[r²SCAN+rVV10] Na3LiSi2O6 in P21: volume = 11.9 Å³/atom
[r²SCAN] Ba₂Be₃B₂O₈ in R32: energy of formation = -2.88 eV/atom
[learned potential, on a structure that it relaxed and DFT didn't] HfAu₂ in I4/mmm, (110) surface plane: adsorption energy of H by a learned potential, which relaxed the structure = -0.02 eV, adsorption energy of OH by a learned potential, which relaxed the structure = -1.75 eV, adsorption energy of H less that of OH by a learned potential, which relaxed the structure = 1.73 eV
[r²SCAN] BaPtCu in P63/mmc, (0001) surface: work function = 1.71 eV
[r²SCAN] K₃W₂Co₄As₆ in Immm (remark: the magnetic order is undecided): largest atomic moment = 1.38 μB, magnetisation = 0.19 T, size of the spin polarisation at Fermi level = 46 %, lead of parallel spins over the best other order = 4 meV per magnetic atom
[r²SCAN+rVV10] KScSeS in P3m1: energy of formation = -1.93 eV/atom
[r²SCAN] BaPt₃ in R3̄m, (0001) surface plane: surface energy = 0.92 J/m2
[PBEsol] SiC: 4H-SiC with 4 C added and 1 Si removed, in charge state −2, structure 948391: energy from the start = -5.57 eV
[GGA-PBE] L12 trinickel aluminide: energy of formation = -0.43 eV/atom; vs measured: formation enthalpy = -153 kJ/mol (298 K, Knudsen effusion mass spectrometry)
[vdW-DF-cx] Tl₂SnO₃ in C2/m: volume = 19.2 Å³/atom
[r²SCAN+D4] copper aluminum telluride in P4̄2m: net moment = 0.00 μB/atom
[r²SCAN] NdMg2Ni in Cmcm: density = 4.86 g/cm³, energy above competing phases = -4 meV/atom, states at Fermi level = 0.60 per eV per atom
[ΔSCF with r²SCAN (spin-purified singlet)] C-doped h-BN under an applied strain of (+1, 0)% with dopants on B sites (0,0), (1,0), (1,1), (2,1) and N sites (-1,0), (0,-1), (0,0), (1,1): zero-phonon line = 1.254 eV
[the study of a defect (r²SCAN, against HSE06's band edges)] InAlS3 in Cc, P on S's site: defect's formation energy in mid-gap, under the growth that favours it = 0.97 eV, peak of the defect's emission = 1.29 eV, defect's classical barrier to capture = 0.68 eV
[HSE06+D3] Pb₂HfO₆ in P2₁/c: net moment = 0.00 μB/atom
[PET-MAD, by classical dynamics] KNaHgO₂ in P4/nmm, element: Na, temperature: 600, vacancies: 2: log10 of Na's tracer diffusion coefficient (or its upper limit) at 600 K with 2% of its sites empty, in dynamics under a universal potential = -6.75 cm²/s, log10 of Na's ionic conductivity (or its upper limit) at 600 K with 2% of its sites empty, in dynamics under a universal potential = -2.26 S/cm, activation energy of Na's diffusion with 2% of its sites empty, in dynamics under a universal potential = 0.22 eV
[optB86b-vdW] CdI2-type germanium diiodide: computed band gap = 1.91 eV; vs measured: band gap = 2.59 eV (optical measurement)
[learned potential, on a structure that it relaxed and DFT didn't] MgTl in R3̄m, (0001) surface plane: adsorption energy of Cl by a learned potential, on a structure that it relaxed and DFT didn't = -0.54 eV
[GW (G₀W₀@r²SCAN)] Sc₂O₂Se in P3̄m1, start: r²SCAN: computed band gap = 2.79 eV
[r²SCAN] sodium magnesium hydride in R3̄: net moment = 0.00 μB/atom
[GGA-PBE] Y₂Rh in I4/mcm: net moment = 0.00 μB/atom
[PBEsol] MoS2: monolayer MoS2 with 1 C and 1 H added, and 3 S removed, structure c5ec5d: energy from the start = -0.07 eV
[r²SCAN] Ba₂PtAg in P2₁/m, (001) surface plane: work function = 1.94 eV
[r²SCAN+rVV10] Pt₃AuBi₈ in R3̄: density = 13.03 g/cm³, energy above competing phases = 6 meV/atom, cohesive energy = 3.75 eV/atom, states at Fermi level = 0.34 per eV per atom